Computed values

Q: What does HSE06 give for InTiCu6 [P21/m] (periodic 2/2 multilayer)?
A: The volume is 14 Å³/atom.

Task: estimate the PET-OMAD-S (machine-learned potential) result for Re2AlGaSi2 [P21/m] (2 + 2 superlattice).
Answer: volume 13 Å³/atom

Q: What does PBEsol give for dizirconium silicide [I4/mcm]?
A: The volume is 19 Å³/atom.
Experiment gives it a volume of 19.39 Å³/atom (diffraction).

Task: estimate the GFN1-xTB (tight binding) result for cobalt monosilicide [Pnma] (remark: doubtful: it relaxed to a cell whose proportions differ from the given one's by over 8%).
Answer: volume 13 Å³/atom

Q: What does MS1 give for Cu2AuNiPt2Fe2 [P-4m2] (periodic 1/1 multilayer)?
A: The volume is 13 Å³/atom.

Task: estimate the PBEsol result for MoSi [Pnma].
Answer: volume 15 Å³/atom

Q: What does MACE-MPA-0 (machine-learned potential) give for GaAlAg2O4 [P-3m1] (periodic 1/1 multilayer)?
A: The volume is 12 Å³/atom.

Q: What does r2SCAN+D3(BJ) give for ZrI2Cl [Ama2]?
A: The volume is 36 Å³/atom.

Task: estimate the OFR2 result for Ni3W [P4/mmm].
Answer: volume 12 Å³/atom

Task: estimate the PET-OMat-S (machine-learned potential) result for ZnMgPN3 [Cm] (periodic 1/1 multilayer).
Answer: volume 11 Å³/atom

Q: What does r²SCAN give for Ti2ON [P4/mmm]?
A: The volume is 10 Å³/atom.

Q: What does PET-OMat-S (machine-learned potential) give for Mg4CaBaSb4 [Cmme] (periodic 2/2 multilayer)?
A: The volume is 30 Å³/atom.

Task: estimate the MACE-MPA-0 (machine-learned potential) result for Cu3AsSe2S2 [Cmm2] (1 + 1 superlattice).
Answer: volume 20 Å³/atom

Task: estimate the PET-OMat-S (machine-learned potential) result for TaCo2 [Fd-3m].
Answer: volume 13 Å³/atom
As measured, it has a volume of 12.59 Å³/atom (diffraction).

Q: What does PET-MAD-S 1.6 (machine-learned potential) give for Cu2BeSiSe2S2 [Amm2] (periodic 1/1 multilayer)?
A: The volume is 18 Å³/atom.

Q: What does PBEsol give for GaP [P42/mnm]?
A: The volume is 21 Å³/atom.
Experimentally, GaP (F-43m) has a volume of 20.24 Å³/atom (diffraction).

Q: What does SevenNet-l3i5 (machine-learned potential) give for Ni2Au [P-3m1]?
A: The volume is 14 Å³/atom.

Q: What does OFR2 give for CdAuSc [P4/mmm]?
A: The volume is 19 Å³/atom.

Q: What does PET-MAD-S 1.6 (machine-learned potential) give for InGa2AsPSb [Pmm2] (1 + 1 superlattice)?
A: The volume is 25 Å³/atom.

Q: What does PBEsol give for Sn2CaS3 [P-3m1]?
A: The volume is 24 Å³/atom.

Q: What does BEEF-vdW give for 211 MAX phase vanadium aluminium carbide?
A: The volume is 12 Å³/atom.

Task: estimate the r²SCAN result for PtIrSi2 [Pmc21] (periodic 1/1 multilayer).
Answer: volume 15 Å³/atom

Task: estimate the r²SCAN result for Cu4PtNiLa2 [Pc] (periodic 2/2 multilayer).
Answer: volume 19 Å³/atom

Q: What does PET-OMat-S (machine-learned potential) give for InSn [P4/mmm] (3 + 3 superlattice) (remark: doubtful: it relaxed to a cell whose proportions differ from the given one's by over 8%)?
A: The volume is 28 Å³/atom.